Simulation summary

According to SevenNet-0 (machine-learned potential), Li2 Nb1 O6 Ta1 (#5) (-0.75% equibiaxial strain in (001)) has a V/N of 12.3 Å3/atom.

According to RPBE, Co1 Fe2 Pt1 (#160) has a DOS near E_F (about ±0.2 eV) of 0.776 states/eV per atom, an average v_F of 3.446 10⁵ m/s, a spin polarisation near the Fermi level of -56.88 % and a maximum site-projected spin moment of 2.870 Bohr magnetons.

At the r2SCAN level, Hf5Ga3 (P63/mcm) (+1.2% biaxial strain in the (0001) plane) shows an ε_⊥ (normal to the (0001) plane) of -0.697 %.

At the PBEsol level, InGaAl2S6 (Cm) shows a V/N of 20.2 Å3/atom.

According to HSE06@PBE, I1 S1 Sb1 (#62) (+3% shear deformation between [010] and [100]) has a calculated E_g (direct) of 2.318 eV. Measurements on unstrained I1 S1 Sb1 (paraelectric, Pnma) find a smallest direct gap of 1.88 eV (along c, 298 K, E parallel to c, absorption edge).

According to PBEsol, Mn2IrCoGe2 (P-6m2) has a V/N of 12.8 Å3/atom.

According to PET-OMat-S (machine-learned potential), Fe3 Ni5 Pt4 (#38) has a compression modulus of 149 GPa.

At the PBEsol level, Ge1 N4 Si1 Zr1 (#6) (remark: doubtful) shows a hole effective mass (harmonic mean over directions) of 1.536 mₑ.

At the PET-OMat-S (machine-learned potential) level, hexagonal close-packed Ag (+3% equibiaxial strain in (0001)) shows a V/N of 18.4 Å3/atom. Experimentally, unstrained Ag (P63/mmc) has a volume of 17.81 Å³/atom (diffraction).

At the PBE level, L10 PtZn (P4/mmm) (-1% biaxial strain in the (001) plane) shows an ε_⊥ (normal to the (001) plane) of 1.460 %.

According to PBEsol, Cd1 Mg1 S4 Zn2 (#156) (-0.5% equibiaxial strain in (0001)) has a strain energy per atom of 0.479 meV per atom and a half-trace of the in-plane stress tensor (compression negative) of -0.578 GPa.

According to PBEsol, Ge3 N8 Si3 (#5) (-1.6% equibiaxial strain in (001)) has a lattice parameter a of 9.219 Å, a lattice parameter b of 6.535 Å, a c-axis lattice parameter of 6.555 Å, a theoretical density of 4.816 g/cm³, a mean nearest-neighbour (NN) spacing of 1.751 Å and a shortest center-to-vertex distance in the N coordination polyhedron of 1.723 Å.

At the PBEsol level, rock-salt SnAs (Fm-3m) (+2.4% shear strain between [110] and [001]) shows an average v_F of 14.32 10⁵ m/s.

At the r2SCAN+D3(BJ) level, W2V2S5Te3 (Cm) (+2.4% biaxial strain in the (100) plane) shows a lattice parameter a of 25.48 Å, a lattice parameter b of 3.395 Å, a c-axis lattice parameter of 5.868 Å, a theoretical density of 6.690 g/cm³, a mean nearest-neighbour (NN) spacing of 2.459 Å and a shortest center-to-vertex distance in the Te coordination polyhedron of 2.710 Å.

At the PBEsol level, RuCoSi4 (R-3m) (at 6 GPa) shows a V/N of 13.2 Å3/atom.

At the r2SCAN level, Ag1 W3 (#221) shows a DOS near E_F (about ±0.2 eV) of 0.507 states/eV per atom and an average v_F of 6.735 10⁵ m/s.